DFT results

| formula | symmetry | case | functional | remark | bulk elastic modulus [GPa] | measured |
|---|---|---|---|---|---|---|
| AlGa2N3 | Imm2 | P = 8 GPa | PET-OMat-S (machine-learned potential) | - | 210 | - |
| Fe | Fm-3m | - | DFT (LDA) | - | 345 | Fe (Im-3m): bulk modulus = 170 GPa (293 K) |
| romarchite (SnO) | - | - | rev-vdW-DF2 | - | 39 | bulk modulus = 35 GPa (powder, energy-dispersive X-ray diffraction under pressure) |
| rock-salt AlAs | Fm-3m | - | MACE-MPA-0 (machine-learned potential) | - | 82 | AlAs (zincblende, F-43m): bulk modulus = 77 GPa |
| BaSnO3 | Pm-3m | in the BaPbO3 lattice | MACE-MPA-0 (machine-learned potential) | - | 64 | unstrained BaSnO3 (Pm-3m): bulk modulus = 145.8 GPa (polycrystal, 95% dense, ultrasonic pulse-echo) |
| ordered Hf0.5Zr0.5Si2 | F222 | - | PET-OMAD-S (machine-learned potential) | - | 125 | - |
| Ta2Cr2TiC5 | I4/mmm | - | SevenNet-l3i5 (machine-learned potential) | - | 265 | - |
| ordered In0.5Al0.5Sb | P-4m2 | in the GaAlSb2 lattice | DFT (PBE) | - | 65 | - |
| Zr2TaNbN4 | P-6m2 | - | DFT (PBE) | - | 282 | - |
| ScV2N2Cl | P-6m2 | - | PET-MAD-S 1.6 (machine-learned potential) | - | 152 | - |
| ordered InSe0.5S0.5 | P-3m1 | - | revPBE+D3(BJ) | - | 36 | - |
| LiRhIn2 | Fm-3m | - | DFT (PBEsol) | - | 105 | - |
| LuRu3Si2 | P6/mmm | - | DFT (PBEsol) | - | 204 | - |
| Ru3IrO8 | P2/m | - | GFN1-xTB (tight binding) | - | 171 | - |
| Pt | - | - | DFT (r2SCAN) | - | 274 | bulk modulus = 278.3 GPa (298 K, isothermal) |
| Li2Cr3NbO8 | R-3m | - | MACE-MPA-0 (machine-learned potential) | not the ground state | 104 | - |
| In3As2Sb | I-4m2 | - | PBE+D4 | - | 49 | - |
| TaSi4C5 | P3m1 | - | PET-OMat-S (machine-learned potential) | - | 200 | - |
| PbGeSi14 | P-42m | - | PET-OMAD-S (machine-learned potential) | - | 80 | - |
| NbSiBi | P4/nmm | - | PET-OMat-S (machine-learned potential) | - | 110 | - |
| GaSb | - | - | DFT (PBEsol) | - | 51 | bulk modulus = 56.14 GPa (298 K, isothermal) |
| ordered NaBeAs0.5Sb0.5 | P-6m2 | - | PET-MAD-S 1.6 (machine-learned potential) | - | 38 | - |
| Li2BiNbO6 | R-3 | - | DFT (PBEsol) | - | 128 | - |
| TiAl2 | I4/mmm | - | DFT (PBE) | - | 101 | - |
| ordered Mg0.5Zn0.5O | Pmn21 | - | PET-MAD-S 1.6 (machine-learned potential) | - | 122 | - |
| ZnSnO3 | C2/m | - | MACE-MPA-0+D3(BJ) (machine-learned potential) | - | 128 | - |
| Li2BC2 | I4/mmm | - | SevenNet-l3i5 (machine-learned potential) | - | 88 | - |
| Ni | - | - | SevenNet-0 (machine-learned potential) | - | 225 | bulk modulus = 187.6 GPa (0 K) |
| ScInSi2O7 | C2 | - | DFT (PBE) | - | 154 | - |
| PtZn2 | Fm-3m | - | PET-OMat-S (machine-learned potential) | - | 96 | - |
| ordered AsSbSe0.5Te2.5 | Cm | - | PET-OMAD-S (machine-learned potential) | - | 39 | - |
| PtPd2NiSi4 | Pm | - | PET-OMat-S (machine-learned potential) | - | 153 | - |